1. cadmium germanium phosphide chalcopyrite, -1.5% uniaxial strain along [001], other dimensions held: DFT (PBEsol) calculated bandgap 0.89 eV; vs experiment: unstrained CdGeP2 (chalcopyrite, I-42d): band gap 1.72 eV
2. AlCaMgZn2 (I-4m2), +0.75% biaxial strain in the (001) plane: SOGGA lowest zone-centre optic mode frequency (negative when imaginary) 106.6 1/cm
3. AsGaNa (C2/m), -3% biaxial strain in the (001) plane, other dimensions held: hybrid DFT (HSE06) calculated bandgap 1.00 eV
4. IrO2 (iridium oxide) (P42/mnm), +3% uniaxial strain along [001]: DFT (PBEsol) ab-plane electron-phonon resistivity at 300 K 7.191 μΩ-cm, e-ph resistivity at 300 K (I ∥ c) 10.89 μΩ-cm, EPC constant λ 0.152, 300 K electron mean free path 16.25 nm; vs experiment: unstrained IrO2 (rutile, P42/mnm): resistivity 28 μΩ cm (single crystal, in the basal plane, 300 K, resistivity), resistivity 49 μΩ cm (single crystal, along c, 300 K, resistivity)